Computed values

DFT-LDA predicts that a freestanding sheet of Ge₂Sb₂Se₅ in P3̄m1 (2 layers) has a computed bandgap energy of 0.26 eV.
HSE06@PBE gives a sheet of Bi2Te3 in R-3m (3 layers) a computed bandgap energy of 0.73 eV. Experimentally, Bi2Te3 (rhombohedral tetradymite, R-3m) has a band gap of 0.14 eV (film, 10 layers, 300 K, ARPES).
r2SCAN meta-GGA gives a (010) slab of InGaAl₂P₄ in Cm (7.9 Å film) a computed bandgap energy of 1.67 eV.
PBE+D3(BJ) predicts that a sheet of ZrSeTe in P3m1 (1 layer) has a computed bandgap energy of 0.00 eV.
PBE+D3(BJ) predicts that Mo₂WS₆ in Cm has a computed bandgap energy of 0.85 eV.
DFT (PBE) predicts that MnCrGe₂ in Fm3̄m has a computed bandgap energy of 0.00 eV.
DFT (PBEsol) predicts that a (11-20) film of CdGeN2 (about 8 Å thick (on the ordered crystal's own axes), with Pb for the outermost Cd) has a computed bandgap energy of 0.51 eV.
HSE06 hybrid DFT gives Ba₂ZrSnO₆ in P4/mmm a computed bandgap energy of 3.51 eV. Experiment gives BaZr0.5Sn0.5O3 (alloy, Pm-3m) a band gap of 4.2 eV (UV-vis diffuse reflectance at room temperature).